Q: What does DFT-PBE give for tetragonal CsKO₁₂Os₄ in I4̄m2 (remark: doubtful: it includes the strain energy of another functional's geometry)?
A: The formation energy from the elements is -1.22 eV atom⁻¹.

As measured, Ca3SnO (Pm-3m) has a volume of 22.59 Å³/atom (diffraction).
Q: What does SevenNet-l3i5 (machine-learned potential) give for antiperovskite Ca3SnO in Pm-3m?
A: The atomic volume is 22.8 Å³ per atom.

Q: What does HSE03 give for a sheet of GaS?
A: The VBM depth below vacuum is 6.69 eV.

Q: What does TPSS give for WP in P63/mmc (remark: doubtful: it includes the strain energy of another functional's geometry)?
A: The energy per atom referenced to the WC-type structure is 69.41 meV/atom.

Task: estimate the DFT-PBE result for Ba2TiPbO6 in P4/mmm.
Answer: formation energy from the elements -2.37 eV atom⁻¹

Q: What does DFT-PBEsol give for tetragonal N₅Sc₄Y in I4/m (-2% biaxial strain in the (110) plane)?
A: The energy relative to the unstrained structure is 13.98 meV/atom and the mean in-plane normal stress in the tension-positive convention is -9.815 GPa.

Task: estimate the DFT-PBEsol result for tetragonal AuInSb₂ in P4̄m2 (remark: doubtful).
Answer: c lattice constant 6.113 angstrom

In the lab, SnO2 (P42/mnm) shows a volume of 11.92 Å³/atom (diffraction).
Q: What does DFT-r2SCAN give for SnO2 in I-42d?
A: The atomic volume is 22.4 Å³ per atom.

Q: What does DFT-r2SCAN give for orthorhombic AgLiNbZr in Pmm2 (+2% biaxial strain in the (100) plane, other dimensions held)?
A: The electronic density of states near the Fermi level (within about 0.2 eV) is 0.907 states/eV per atom and the mean in-plane normal stress in the tension-positive convention is 3.301 GPa.

In experiments on SrTiO3 (Pm-3m), the volume is 11.85 Å³/atom (diffraction).
Task: estimate the DFT (LDA) result for cubic SrTiO3 in Pm-3m.
Answer: atomic volume 11.5 Å³ per atom

Q: What does DFT-PBEsol give for orthorhombic Cs₂MnTe₂ in Ibam?
A: The net magnetization is 1.00 Bohr magnetons per atom.

Task: estimate the DFT-r2SCAN result for InGa7P5As3 in Cm (remark: doubtful: it includes the strain energy of another functional's geometry).
Answer: formation energy from the elements -0.46 eV atom⁻¹

Measurements on SrPbO3 (Pnma) find a volume of 14.54 Å³/atom (diffraction).
Task: estimate the SevenNet-0 (machine-learned potential) result for orthorhombic SrPbO₃ (strontium plumbate) in Cmcm.
Answer: atomic volume 15.1 Å³ per atom

Measurements on Al3Pt2 (Ni2Al3 type, P-3m1) at ambient pressure find a = 4.207, c = 5.173 Å (powder XRD with LaB6 standard). Measurements on Al3Pt2 (phase not stated) at ambient pressure find a density of 9.862 g/cm³ (phase stable below 1794 K, X-ray).
Task: estimate the DFT-r2SCAN result for trigonal Al₃Pt₂ in P3̄m1 (at 4 GPa).
Answer: lattice parameter along the a axis 4.173 angstrom, c lattice constant 5.161 angstrom, ρ 10.05 g/cm3, mean nearest-neighbour distance 2.494 angstrom, shortest center-to-vertex distance in the Pt coordination polyhedron 2.478 angstrom and longest Pt bond length in the first coordination shell 2.960 angstrom

Task: estimate the DFT-PBEsol result for tetragonal NbO₈Rb₃ in I4̄2m.
Answer: lowest zone-centre optic mode frequency (negative when imaginary) 32.82 cm^-1, mean high-frequency relative permittivity 2.836, long-wavelength index of refraction (isotropic average) 1.684 and birefringence (n_e − n_o) -0.010

Task: estimate the HSEsol result for monoclinic MgS₃Zn₂ in Cm (Cm order).
Answer: theoretical energy gap 3.47 eV